First-principles data

r²SCAN+D3(BJ) run on ScGa3C3(11-20) slab (P-6m2), film 6.9 angstroms in thickness finished: calculated lowest direct bandgap = 0.736 eV
HSEsol run on 1T-stannic selenide (P-3m1) finished: calculated lowest direct bandgap = 1.450 eV; vs expt.: smallest direct gap 1.62 eV (optical measurement)
HSE run on Sn2GeSe6 (C2/m) (remark: doubtful: the step to a band edge, which was taken from another method's bands, may not hold here) finished: calculated lowest direct bandgap = 0.795 eV
HSEsol run on cubic barium dichloride(110) slab (Fm-3m), film 7.7 angstroms in thickness finished: calculated lowest direct bandgap = 5.715 eV
HSE06@PBE run on PbSbAsO6 (P312) finished: calculated lowest direct bandgap = 3.584 eV
LAK run on Al2GeSiO7(010) slab (Cm), film 11.8 angstroms in thickness finished: calculated lowest direct bandgap = 3.776 eV
PBEsol+D3(BJ) run on InGaAlN3 (P21) finished: calculated lowest direct bandgap = 1.698 eV
r²SCAN+D4 run on beta-cristobalite silicon(IV) oxide(110) slab (I-42d), film 7.1 angstroms in thickness finished: calculated lowest direct bandgap = 4.330 eV; vs expt.: bulk SiO2 (P42/mnm): optical gap 8.75 eV (single crystal, 290 K, optical absorption threshold)